Simulation summary

When Mo4RuNb (#65) is calculated with optB88-vdW, the calculated VBM–CBM gap is 0.0 eV.
When Ga3AlN2Sb2 (#156) is calculated with GGA-PBEsol, the calculated VBM–CBM gap is 0.0 eV.
When AlIn3P2Sb2 (#25) is calculated with r²SCAN, the calculated VBM–CBM gap is 0.5 eV.
Experiment gives Al4C3 (R-3m) a band gap of 2.3 eV (single crystal, optical absorption). We ran GW (G₀W₀@HSE06) on rhombohedral Al4C3 (R-3m) and found that its calculated VBM–CBM gap is 2.3 eV.
When AuMgSrSiGe (#20) is calculated with HSE, the calculated VBM–CBM gap is 0.0 eV.
When ordered Cs0.5Li0.5I (#129) (ε_[001] = -3%, uniaxial) is calculated with PBEsol+D3+SOC, the calculated VBM–CBM gap is 3.5 eV.
When IrCuAl2 (P-6m2) is calculated with vdW-DF2, the calculated VBM–CBM gap is 0.0 eV.
When YLaO3 (#11) is calculated with DD-RSH-CAM+SOC, the calculated VBM–CBM gap is 5.7 eV.